First-principles data

Ag2 Se3 (space group Immm), using the Ag2Te3 cell parameters by LDA => density of states within about 0.2 eV of the Fermi level 0.658 states/eV per atom
Ga1 O2 Ta1 (space group R-3m) by r²SCAN+rVV10 => density of states within about 0.2 eV of the Fermi level 0.329 states/eV per atom, mean Fermi velocity 6.939 10⁵ m/s
La3Pt2CuIn3 (space group P-62m), +4.5% shear strain between [0001] and [1-100] by HSE06 => density of states within about 0.2 eV of the Fermi level 0.474 states/eV per atom, energy relative to the unstrained cell 7.350 meV/atom, shear stress 2.212 GPa
Hf2FeAl (space group P4/mmm) by PBEsol+SOC => density of states within about 0.2 eV of the Fermi level 0.620 states/eV per atom, largest spin moment on one atom 1.156 μB, largest orbital moment on one atom, in size 0.043 μB
B20 MnGe by HSE12s => density of states within about 0.2 eV of the Fermi level 0.470 states/eV per atom, spin polarisation near the Fermi level -40.96 %, largest spin moment on one atom 3.584 μB [measured: ordered moment 1.83 μB (B20 cubic, for Mn, 10 K, neutron powder diffraction)]
Co2 S1 Se1 (space group I-42d) by vdW-DF2 => density of states within about 0.2 eV of the Fermi level 1.269 states/eV per atom, elastic constant C11 102.7 GPa, elastic constant C12 78.53 GPa, elastic constant C13 81.43 GPa, elastic constant C33 107.5 GPa, elastic constant C44 17.36 GPa
Co7 Mo1 (space group P-6m2) by r2SCAN (remark: doubtful) => density of states within about 0.2 eV of the Fermi level 1.061 states/eV per atom, spin polarisation near the Fermi level -27.26 %, shear modulus (Hill average) 83.94 GPa, Young's modulus (Hill average) 221.8 GPa, elastic constant C11 359.6 GPa, elastic constant C12 204.2 GPa
Hf2 Ru1 V1 (space group P4/mmm) by r²SCAN+SOC (remark: not the ground state) => density of states within about 0.2 eV of the Fermi level 0.540 states/eV per atom, largest spin moment on one atom 2.047 μB, largest orbital moment on one atom, in size 0.092 μB
Hf6 Si1 Sn1 (space group Pm-3) by PBEsol => density of states within about 0.2 eV of the Fermi level 1.176 states/eV per atom, shear modulus (Hill average) 49.00 GPa, Young's modulus (Hill average) 129.7 GPa, elastic constant C11 240.9 GPa, elastic constant C12 62.84 GPa, elastic constant C44 32.09 GPa
Y2C electride, under +1.8% shear between [0001] and [11-20] by BEEF-vdW => density of states within about 0.2 eV of the Fermi level 0.899 states/eV per atom, mean Fermi velocity 2.110 10⁵ m/s, energy relative to the unstrained cell 0.330 meV/atom, shear stress 0.260 GPa
C3 Re2 V2 (space group C2/m) by AM05 => density of states within about 0.2 eV of the Fermi level 0.490 states/eV per atom
Al2 Lu1 Pt2 (space group P4/nmm) by SG4 => density of states within about 0.2 eV of the Fermi level 0.446 states/eV per atom
Mg2CuO2Cl2 (space group I4/mmm) by PBEsol => density of states within about 0.2 eV of the Fermi level 0.130 states/eV per atom
Si2 Ti5 Zn1 (space group I4/mmm) by BEEF-vdW => density of states within about 0.2 eV of the Fermi level 1.027 states/eV per atom
Mo1 Re1 S4 (space group P-6m2) by r²SCAN+rVV10 => density of states within about 0.2 eV of the Fermi level 0.426 states/eV per atom, spin polarisation near the Fermi level 59.24 %, largest spin moment on one atom 0.753 μB
Y2AuMg (space group Fm-3m), +2% biaxial strain in the (111) plane, other dimensions held by HSE06 => density of states within about 0.2 eV of the Fermi level 0.579 states/eV per atom, mean Fermi velocity 5.592 10⁵ m/s
MnSn2 (space group I4/mcm) by optB88-vdW => density of states within about 0.2 eV of the Fermi level 0.700 states/eV per atom, spin polarisation near the Fermi level -17.42 %, largest spin moment on one atom 2.729 μB [measured: ordered moment 2.33 μB (for Mn)]
O5 Ti4 (space group I4/m), -2% biaxial strain parallel to (100) by HSE06 => density of states within about 0.2 eV of the Fermi level 0.304 states/eV per atom, energy relative to the unstrained cell -3.865 meV/atom, mean in-plane stress, positive in tension -2.680 GPa
Mo1 Pt2 Se6 (space group C2/m) by r²SCAN+rVV10 => density of states within about 0.2 eV of the Fermi level 0.310 states/eV per atom, spin polarisation near the Fermi level 72.48 %, largest spin moment on one atom 1.979 μB
Nb2 Sn1 Te6 (space group C2/m) by HSE12s+SOC => density of states within about 0.2 eV of the Fermi level 0.413 states/eV per atom
TiMoMn4 (space group F-43m), +0.8% biaxial strain in the (001) plane by PBEsol (remark: doubtful: the average over energy may be far from the value at the Fermi level itself, and can even change the other way) => density of states within about 0.2 eV of the Fermi level 1.603 states/eV per atom
Ca2 N2 Ni1 (space group C2/m) by r2SCAN => density of states within about 0.2 eV of the Fermi level 0.247 states/eV per atom, shear modulus (Hill average) 39.38 GPa, Young's modulus (Hill average) 101.6 GPa, Poisson's ratio (Hill average) 0.289, longitudinal speed of sound in a polycrystal 6.006 km/s, transverse speed of sound in a polycrystal 3.269 km/s
TiV2Mo (space group Immm), on the lattice of TiV2Cr by r²SCAN+rVV10 => density of states within about 0.2 eV of the Fermi level 1.226 states/eV per atom, mean Fermi velocity 3.364 10⁵ m/s
C3 Ge1 Si1 (space group Imm2), external pressure of 7.5 GPa by GFN1-xTB (tight binding) => density of states within about 0.2 eV of the Fermi level 0.062 states/eV per atom
Ga3 Ru7 (space group C2/m) by LDA => density of states within about 0.2 eV of the Fermi level 0.843 states/eV per atom
TmNiGe (space group P63/mmc) by PBEsol (remark: doubtful) => density of states within about 0.2 eV of the Fermi level 3.187 states/eV per atom
Ru1 Sc6 Se2 (space group P-62m), external pressure of 3 GPa by v2-sregTM => density of states within about 0.2 eV of the Fermi level 0.958 states/eV per atom
Ti5C2N3 (space group Immm), +1.5% biaxial strain in the (001) plane by HSE06 => density of states within about 0.2 eV of the Fermi level 0.277 states/eV per atom, energy relative to the unstrained cell 8.595 meV/atom, mean in-plane stress, positive in tension 9.416 GPa
CuCoSe2 (space group P-4m2), on the lattice of MnCoSe2 by optB88-vdW => density of states within about 0.2 eV of the Fermi level 1.104 states/eV per atom, mean Fermi velocity 2.283 10⁵ m/s, spin polarisation near the Fermi level -35.98 %, largest spin moment on one atom 1.697 μB
C2 Cr3 (space group Cmcm) by HISS => density of states within about 0.2 eV of the Fermi level 0.347 states/eV per atom
As1 Cs1 Cu1 (space group C2/m), -1% biaxial strain parallel to (100) by LDA => density of states within about 0.2 eV of the Fermi level 0.702 states/eV per atom
C1 Y1 (space group P6_3/mmc) by SOGGA11 => density of states within about 0.2 eV of the Fermi level 1.053 states/eV per atom, mean Fermi velocity 2.852 10⁵ m/s, energy relative to the Cmcm structure 274.7 meV/atom